{"formula": "Ca4O10Ti3", "sg": "Pbca", "xc": "r2SCAN meta-GGA", "remark": "without LO-TO splitting", "highest optical phonon frequency at Γ [cm^-1]": 807}
{"formula": "ClCrO", "sg": "Pmmn", "xc": "r2SCAN+U+rVV10", "remark": "without LO-TO splitting", "highest optical phonon frequency at Γ [cm^-1]": 632}
{"formula": "Ca3Ir(CN)3", "sg": "P63/m", "xc": "r2SCAN meta-GGA", "remark": "without LO-TO splitting", "highest optical phonon frequency at Γ [cm^-1]": 1814}
{"formula": "I2K4O9", "sg": "P63/mmc", "xc": "r2SCAN meta-GGA", "remark": "has imaginary modes; without LO-TO splitting", "highest optical phonon frequency at Γ [cm^-1]": 823}
{"formula": "YS2", "sg": "C2/m", "xc": "r2SCAN meta-GGA", "remark": "without LO-TO splitting", "highest optical phonon frequency at Γ [cm^-1]": 517}
{"formula": "Ruddlesden-Popper F7K3Zn2", "xc": "r2SCAN meta-GGA", "remark": "without LO-TO splitting", "highest optical phonon frequency at Γ [cm^-1]": 438}
{"formula": "CCaO3-IIIb", "sg": "P-1", "measured": "CCaO3 (Pnma): highest zone-centre phonon = 1575 cm⁻¹ (298 K, Raman spectroscopy)", "xc": "r2SCAN meta-GGA", "remark": "without LO-TO splitting", "highest optical phonon frequency at Γ [cm^-1]": 1537}
{"formula": "Al2Cd3O12Si3 garnet", "xc": "r2SCAN meta-GGA", "remark": "without LO-TO splitting", "highest optical phonon frequency at Γ [cm^-1]": 1004}
{"formula": "BaIrO6Sb", "sg": "P312", "xc": "r2SCAN meta-GGA", "remark": "without LO-TO splitting", "highest optical phonon frequency at Γ [cm^-1]": 677}
{"formula": "CdNaO4P", "sg": "Pnma", "xc": "r2SCAN meta-GGA", "remark": "without LO-TO splitting", "highest optical phonon frequency at Γ [cm^-1]": 1112}
{"formula": "FeO4Ta", "sg": "P2/c", "xc": "r2SCAN+U", "remark": "without LO-TO splitting", "highest optical phonon frequency at Γ [cm^-1]": 823}
{"formula": "Y6NiSi2S14", "sg": "P3", "xc": "r2SCAN meta-GGA", "remark": "without LO-TO splitting", "highest optical phonon frequency at Γ [cm^-1]": 565}
{"formula": "Ge3N4", "sg": "I-43d", "measured": "Ge3N4 (Fd-3m): highest zone-centre phonon = 854 cm⁻¹ (polycrystal, Raman)", "xc": "r2SCAN meta-GGA", "remark": "without LO-TO splitting", "highest optical phonon frequency at Γ [cm^-1]": 857}
{"formula": "La2MgVO6", "sg": "P21/c", "xc": "r2SCAN+U", "remark": "without LO-TO splitting", "highest optical phonon frequency at Γ [cm^-1]": 720}
{"formula": "As3LaZn3", "sg": "P63/mmc", "xc": "r2SCAN meta-GGA", "remark": "has imaginary modes; without LO-TO splitting", "highest optical phonon frequency at Γ [cm^-1]": 248}
{"formula": "C3H3MnNaO6", "sg": "P213", "xc": "r2SCAN+U+rVV10", "remark": "without LO-TO splitting", "highest optical phonon frequency at Γ [cm^-1]": 2930}